DFT results

crystal  symmetry  case  functional  result  expt.
BaPt₄As₆  C2/c, monoclinic  -  DFT-r2SCAN  lattice constant a 8.751 Å; lattice constant b 8.385 Å; lattice constant c 12.07 Å; β of the conventional cell 90.71 °  a = 8.688, b = 8.333, c = 11.971 Å (X-ray diffraction, on the paper's own axes)
Ta4N3  Fmmm  -  DFT-r2SCAN  lattice constant a 6.201 Å; lattice constant b 6.208 Å; lattice constant c 8.592 Å; density 15.38 g/cm³; mean distance to the nearest neighbour 2.169 Å; mean distance from Ta to its 4 nearest neighbours 2.185 Å  -
TaMo₃  P4/mmm, tetragonal  -  DFT-r2SCAN  lattice constant a 4.500 Å; lattice constant c 3.187 Å  -
HfSnO₄  P2/c, monoclinic  -  DFT-HSE06  lattice constant a 4.825 Å; lattice constant b 5.736 Å; lattice constant c 5.233 Å; density 8.286 g/cm³; mean distance to the nearest neighbour 2.040 Å; β of the conventional cell 91.13 °  -
chalcopyrite AgGaTe₂  -  point defect Al_Ag, 25% Al  DFT-r2SCAN  lattice constant a 6.427 Å; lattice constant c 12.30 Å; mean distance from the doped site to its 4 nearest neighbours 2.643 Å; change in volume per atom 3.435 %  -
VSnS₂Se₂  Pm, monoclinic  point defect P_Se (site 1 of 4), 25% P  r2SCAN+D3(BJ)  lattice constant a 6.374 Å; lattice constant b 3.562 Å; lattice constant c 12.15 Å; mean distance from the doped site to its 3 nearest neighbours 2.417 Å; change in volume per atom 3.378 %  -
SiO₂  C2/c, monoclinic  -  DFT-HSE06  lattice constant a 13.98 Å; lattice constant b 5.003 Å; lattice constant c 8.856 Å  -
CaLa₄Au₅  -  slab model of the (110) surface, about 10 Å thick ({110} on the underlying cubic axes)  DFT-PBEsol  lattice constant a 5.215 Å; lattice constant b 18.56 Å; mean distance to the nearest neighbour 3.033 Å; height between the outermost atoms 8.155 Å  -